DFT results

According to HSE06@PBE, Ga₅AlP₆ in Pm, monoclinic ((001) biaxial strain, ε = -1.5%) has a calculated smallest direct gap of 2.122 eV.
At the GW (G0W0 from PBE) level, CdI2-type ZrSe₂ shows a calculated smallest direct gap of 1.839 eV. As measured, it has a smallest direct gap of 1.61 eV.